{"compound": "Zr2.5Y2.5Si3", "space_group": "#193", "system": "random alloy", "method": "r2SCAN", "ΔEf [eV per atom]": -0.7}
{"compound": "Sr2DyRuO6", "space_group": "P21/c", "system": "(010) surface, ending in O over O and Sr", "method": "r2SCAN", "surface energy σ [J/m²]": 1.3}
{"compound": "Co3Fe2Ge", "space_group": "#164", "system": "(10-10) slab, terminated by a half layer of CoGe over FeCo", "method": "r2SCAN", "azimuthally averaged tensile surface stress [N/m]": 3.1}
{"compound": "bixbyite In2O3", "space_group": "Ia-3", "system": "Zn on In's site next to Zn on In's site", "method": "HSE06", "remark": "the host may rearrange around Zn_In–Zn_In(+2)", "total magnetization for charge state q = +2 [μ_B]": 2}
{"compound": "W2CuLi2O8", "space_group": "#2", "system": "(101) slab, terminated by O over Li", "method": "r2SCAN", "site-projected magnetic moment of the outermost Cu atoms [μ_B]": 0.67}
{"compound": "bismuthinite (Bi2S3)", "space_group": "#62", "method": "r2SCAN+rVV10", "atomic volume [Å^3/atom]": 25, "expt.": "volume = 25.35 Å³/atom (diffraction)"}
{"compound": "AlTa3C2 MAX phase", "system": "aluminum diffusion via vacancies, path: the easiest", "method": "r2SCAN on a learned potential's paths", "migration energy [eV]": 0.66}
{"compound": "ZnCu2GeSe2S2", "space_group": "#42", "system": "(111) slab, terminated by a half layer of Zn over Se, from the bulk band edges", "method": "HSE06", "CBM depth below vacuum [eV]": 4.1}
{"compound": "CuYTeS", "space_group": "#14", "system": "tellurium-site vacancy, at the defect's most favorable μ limit", "method": "r2SCAN with HSE06 band edges", "remark": "further charges may be stable", "E_form (EF at midgap) [eV]": 2.02}
{"compound": "PdCaP2O7", "space_group": "#74", "system": "palladium self-interstitial", "method": "r2SCAN with HSE06 band edges", "remark": "further charges may be stable", "number of unpaired electrons in the +1 charge state": 1, "number of unpaired electrons in the 0 charge state": 2}
{"compound": "PtK2Te2", "space_group": "#71", "system": "(011) slab, terminated by K over Te, from the bulk band edges", "method": "r2SCAN+rVV10", "CBM depth below vacuum [eV]": 2.6}
{"compound": "alpha-Al2O3", "system": "defect pair of a fluorine atom occupying an oxygen lattice site and a magnesium atom occupying an aluminum lattice site", "method": "HSE06", "metastable trap level Et − Ev (-/2-) [eV]": 7.41, "metastable trap depth Ec − Et (-/2-) [eV]": 0.70}
{"compound": "ZnSn0.125Si0.875P2", "space_group": "I-42d", "system": "random alloy", "method": "r2SCAN", "alloy formation energy relative to the end members [meV per atom]": 8.2, "alloy interaction parameter [eV per shared site]": 0.301, "ρ [g/cm^3]": 3.58, "excess volume relative to Vegard's law [%]": 0.0}
{"compound": "MgCd4S5", "space_group": "R3m", "system": "Cd vacancy, site 3a at 0 0 0.8", "method": "HSE06", "remark": "further charges may be stable", "trap level Et − Ev (4+/2+) [eV]": 0.08, "trap depth Ec − Et (4+/2+) [eV]": 2.30, "trap level Et − Ev (2+/0) [eV]": 0.75, "trap depth Ec − Et (2+/0) [eV]": 1.64, "trap level Et − Ev (0/2-) [eV]": 1.16, "trap depth Ec − Et (0/2-) [eV]": 1.23}
{"compound": "HfNa2Si2O7", "space_group": "#2", "system": "hafnium antisite on the sodium site, 2i site at (0.26, 0.15, 0.51)", "method": "r2SCAN with HSE06 band edges", "remark": "further charges may be stable", "zero-phonon energy for hole capture at a centre of charge +2 [eV]": 4.25, "structural relaxation energy after a defect of charge +2 captures a hole [eV]": 1.12, "average phonon energy ⟨ħω⟩ for hole trapping at a defect of charge +2 [meV]": 71, "Huang–Rhys factor S (lower bound, hole capture, q = +2)": 15.7, "classical activation barrier to radiationless hole capture at a centre of charge +2 [eV]": 2.18, "luminescence peak if a centre of charge +2 captures a hole radiatively [eV]": 3.13}
{"compound": "ZnCaSi3O8", "space_group": "#2", "system": "Ca and Zn on each other's sites, charge: 0", "method": "r2SCAN", "formation energy of a pair of neighbouring anti-site defects [eV]": 1.69}
{"compound": "ZrMnRh2", "space_group": "P4/mmm", "system": "(001) surface, ending in half a plane of Rh over ZrMn", "method": "r2SCAN", "work function φ [eV]": 4.1}
{"compound": "phi-Al10Mn3", "system": "Al_i migration, path: the easiest", "method": "r2SCAN on a learned potential's paths", "migration energy [eV]": 1.08}
{"compound": "Ga5Lu3O12 garnet", "system": "lutetium-site vacancy", "method": "r2SCAN with HSE06 band edges", "full width at half maximum of the emission band at 300 K for electron capture at charge -2 [eV]": 0.68}
{"compound": "Ag3Mg4", "space_group": "#139", "system": "(101) slab, terminated by a half layer of Ag over Ag and Mg", "method": "r2SCAN", "work function φ [eV]": 3.8}
{"compound": "2H-AgGaO2", "space_group": "P63/mmc", "system": "(10-10) surface, ending in AgO2 over 2 Ga, from the bulk band edges", "method": "r2SCAN", "CBM depth below vacuum [eV]": 4.7}
{"compound": "CsSbH2Cl8", "space_group": "#2", "system": "hydrogen self-interstitial, chemical potentials set by the host's decomposition products", "method": "r2SCAN+rVV10 with HSE06 band edges", "defect formation energy at the valence band maximum (q = +1) [eV]": -1.39, "defect formation energy at the valence band maximum (q = 0) [eV]": 0.76, "defect formation energy at the valence band maximum (q = -1) [eV]": 3.46}
{"compound": "Pb2ZrTiO6", "space_group": "R3m", "system": "interstitial Ta", "method": "DD-RSH-CAM", "trap level Et − Ev (4+/3+) [eV]": 3.93, "trap depth Ec − Et (4+/3+) [eV]": 0.42}
{"compound": "B-Ta2O5", "system": "palladium interstitial defect", "method": "r2SCAN with HSE06 band edges", "remark": "further charges may be stable", "full width at half maximum of the emission band at 300 K for electron capture at charge +3 [eV]": 0.65}
{"compound": "Sn(IO3)4", "space_group": "P-1", "system": "Sb on Sn's site", "method": "r2SCAN+rVV10 with HSE06 band edges", "PL FWHM (300 K, hole capture, initial charge -1) [eV]": 0.63}
{"compound": "beta-FeTiH", "space_group": "#51", "system": "(101) slab, terminated by a half layer of H over Fe", "method": "r2SCAN", "surface energy σ [J/m²]": 2.2}
{"compound": "Cr6UP4", "space_group": "#187", "system": "(0001) slab, terminated by UCr3P over Cr3P3 and, on the other side, terminated by Cr3P3 over UCr3P", "method": "r2SCAN", "mean surface energy γ [J/m²]": 1.82, "average tensile surface stress (τ11 + τ22)/2 [N/m]": 0.0}
{"compound": "Rh2ThGe2", "space_group": "#139", "system": "dilute As solute", "method": "r2SCAN", "remark": "it replaces Ge", "dissolution enthalpy under solute-saturated conditions [eV]": 0.62, "change in volume on solute incorporation [Å³ per solute atom]": -0.1}
{"compound": "InMgY", "space_group": "#189", "system": "(0001) slab, terminated by Y3In over Mg3In2 and, on the other side, terminated by Mg3In2 over Y3In", "method": "r2SCAN", "mean surface energy γ [J/m²]": 1.30, "average tensile surface stress (τ11 + τ22)/2 [N/m]": 0.4}
{"compound": "AlInZnO4", "space_group": "#63", "system": "lithium atom occupying a zinc lattice site", "method": "DD-RSH-CAM", "remark": "further charges may be stable", "trap level Et − Ev (0/-) [eV]": 2.20, "trap depth Ec − Et (0/-) [eV]": 2.69}
{"compound": "SrTeO3·H2O", "space_group": "P21/c", "system": "(110) surface, ending in Te over H", "method": "r2SCAN+rVV10", "surface relaxation Δz of the outer Te atoms (relative to the slab center, outward positive) [Å]": -0.10}
{"compound": "SiAs4Se8", "space_group": "#216", "system": "arsenic-site vacancy", "method": "r2SCAN+rVV10 with HSE06 band edges", "remark": "further charges may be stable", "ZPL energy for electron capture by the -2 charge state [eV]": 0.51, "dFC (electron capture, initial charge state -2) [eV]": 0.55, "⟨ħω⟩ (e⁻ capture, initial q = -2) [meV]": 18, "Huang–Rhys factor S (lower bound, electron capture, q = -2)": 29.8, "classical ΔEb for nonradiative electron capture at charge -2 [eV]": 0.00}